{"compound": "Ga2AlN3", "space_group": "P63mc", "method": "HSE06", "theoretical minimum vertical band gap [eV]": 3.857, "expt.": "Ga2AlN3 (alloy, P63mc): band gap 4.09 eV (film, photoluminescence peak)"}
{"compound": "ordered Zr₀.₇₅Ti₀.₂₅O₂", "space_group": "Pmmm, orthorhombic", "method": "LDA", "theoretical minimum vertical band gap [eV]": 1.720}
{"compound": "Ba₂CaAs₂", "space_group": "Cmc2₁, orthorhombic", "system": "+1.2% biaxial strain in the (001) plane", "method": "GLLB-SC", "theoretical minimum vertical band gap [eV]": 2.233}
{"compound": "magnesium titanate", "space_group": "C2/m, monoclinic", "method": "r2SCAN", "theoretical minimum vertical band gap [eV]": 3.264, "expt.": "MgTiO3 (geikielite, R-3): band gap 3.7 eV"}
{"compound": "beta-lead fluoride", "method": "vdW-DF-C09", "theoretical minimum vertical band gap [eV]": 4.349, "expt.": "band gap 5.0 eV (CaF2 type, approximate)"}
{"compound": "ordered InAs₀.₅P₀.₅", "space_group": "P4̄m2, tetragonal", "system": "+2% uniaxial strain along [001]", "method": "HSE06", "theoretical minimum vertical band gap [eV]": 0.560}
{"compound": "InAlPSb", "space_group": "Pmm2", "system": "+1.5% shear strain between [010] and [100]", "method": "PBEsol", "theoretical minimum vertical band gap [eV]": 0.156}
{"compound": "ordered Ga₀.₂₅Al₀.₇₅N", "space_group": "P3m1, trigonal", "method": "TASK", "theoretical minimum vertical band gap [eV]": 4.609, "expt.": "Ga0.25Al0.75N (alloy, wurtzite, P63mc): band gap 5.25 eV (film, 300 K, deep-UV photoluminescence)"}
{"compound": "BiAl₃O₆", "space_group": "R3, rhombohedral", "method": "r2SCAN", "theoretical minimum vertical band gap [eV]": 3.196}
{"compound": "Hf2SnGeO8", "space_group": "Cmmm", "system": "-0.75% biaxial strain in the (010) plane", "method": "PBE0@PBE", "theoretical minimum vertical band gap [eV]": 4.715}
{"compound": "In₃PAs₂", "space_group": "P3m1, trigonal", "method": "PBE0", "theoretical minimum vertical band gap [eV]": 1.289, "expt.": "In3PAs2 (alloy, F-43m): band gap 0.7 eV (0 K, transmission edge and photoluminescence)"}
{"compound": "ordered Ge₀.₂₅Si₀.₇₅", "space_group": "C2/m, monoclinic", "method": "r²SCAN+rVV10", "theoretical minimum vertical band gap [eV]": 1.021}
{"compound": "B2 lithium chloride", "method": "vdW-DF", "theoretical minimum vertical band gap [eV]": 5.179, "expt.": "LiCl (rock salt, Fm-3m): band gap 9.4 eV (mostly low-temperature values)"}
{"compound": "6H-silicon carbide", "system": "-0.8% biaxial strain in the (0001) plane", "method": "PBE", "theoretical minimum vertical band gap [eV]": 3.108, "expt.": "unstrained SiC (3C, F-43m): smallest direct gap 5.8 eV (X5v-X1c critical point transition, assigned with band calculation, reflectivity)"}
{"compound": "CuAu-ordered Ga₀.₅Al₀.₅As", "method": "GW (G₀W₀@LDA)", "theoretical minimum vertical band gap [eV]": 1.276}
{"compound": "barium titanate", "space_group": "C222₁, orthorhombic", "system": "+1.5% uniaxial strain along [001]", "method": "PBEsol0", "theoretical minimum vertical band gap [eV]": 4.432, "expt.": "unstrained BaTiO3 (tetragonal, P4mm): smallest direct gap 3.13 eV (single crystal, 298 K, from k^2 extrapolation, optical absorption edge)"}
{"compound": "ε-iron monosilicide", "system": "+1% biaxial strain in the (111) plane", "method": "PBE", "theoretical minimum vertical band gap [eV]": 0.174, "expt.": "unstrained FeSi (P213): smallest direct gap 0.08 eV (single crystal, 4.2 K, infrared reflectivity and THz spectroscopy)"}
{"compound": "BaSrPdO3", "space_group": "Imm2", "system": "at 12 GPa", "method": "HSE06@PBE", "theoretical minimum vertical band gap [eV]": 2.584}
{"compound": "CdZnSnO₄", "space_group": "Pmc2₁, orthorhombic", "system": "at 4 GPa", "method": "WC", "theoretical minimum vertical band gap [eV]": 0.824}
{"compound": "Zn3CdS2SeTe", "space_group": "Cm", "system": "+1% biaxial strain in the (001) plane", "method": "r²SCAN+D4", "theoretical minimum vertical band gap [eV]": 0.927}
{"compound": "MgZn₂O₃", "space_group": "P3m1, trigonal", "method": "HSE06@PBE", "theoretical minimum vertical band gap [eV]": 2.993, "expt.": "MgZn2O3 (alloy, P63mc): band gap 3.99 eV (film, optical transmission)"}
{"compound": "Ga₂ScIn₃N₆", "space_group": "C2, monoclinic", "method": "PBEsol", "theoretical minimum vertical band gap [eV]": 1.306}
{"compound": "TiSn3S4Se4", "space_group": "C2/m", "method": "WC", "remark": "doubtful: the gap is so narrow that the bands may be crossed or inverted", "theoretical minimum vertical band gap [eV]": 0.185}
{"compound": "AlBiFe₂O₆", "space_group": "R3, rhombohedral", "system": "+1.5% uniaxial strain along [0001]", "method": "PBE", "theoretical minimum vertical band gap [eV]": 0.603}
{"compound": "cinnabar-type HgSe", "space_group": "P3221", "system": "-1% biaxial strain in the (0001) plane", "method": "PBE0@PBE", "theoretical minimum vertical band gap [eV]": 1.672, "expt.": "unstrained HgSe (F-43m): band gap 0.0 eV (zero-gap material)"}
{"compound": "magnesium oxide", "space_group": "P4₂/mnm, tetragonal", "method": "GW (G₀W₀@PBEsol)", "theoretical minimum vertical band gap [eV]": 5.673, "expt.": "MgO (Fm-3m): band gap 8.0 eV (probably optical gap)"}
{"compound": "RbGeBrI₂", "space_group": "Cm, monoclinic", "method": "PBE0", "theoretical minimum vertical band gap [eV]": 2.077}
{"compound": "ordered Mg₂Sn₀.₅Si₀.₅O₄", "space_group": "P2/m, monoclinic", "system": "at 12 GPa", "method": "PBE+D3", "theoretical minimum vertical band gap [eV]": 3.958}
{"compound": "ordered In₀.₅Al₀.₅N", "space_group": "P3m1, trigonal", "system": "+0.5% biaxial strain in the (0001) plane", "method": "PBEsol", "theoretical minimum vertical band gap [eV]": 0.948, "expt.": "In0.5Al0.5N (alloy, wurtzite, P63mc): optical gap 2.56 eV (film, sputtered on sapphire, degenerate n-type 10^20-10^21 cm-3, Burstein-Moss shifted)"}
{"compound": "Cd2Zn2S3Se", "space_group": "P3m1", "system": "+3% biaxial strain in the (0001) plane, other dimensions held", "method": "PBEsol", "theoretical minimum vertical band gap [eV]": 1.015}
{"compound": "tetragonal hafnium oxide", "system": "+1% biaxial strain in the (001) plane", "method": "HSE06@PBE", "theoretical minimum vertical band gap [eV]": 6.478, "expt.": "unstrained HfO2 (phase not stated): smallest direct gap 5.9 eV"}
{"compound": "ordered Sn₀.₂₅Ge₀.₂₅Si₀.₅O₂", "space_group": "Imm2, orthorhombic", "system": "-2% biaxial strain in the (001) plane", "method": "PBEsol", "theoretical minimum vertical band gap [eV]": 2.770}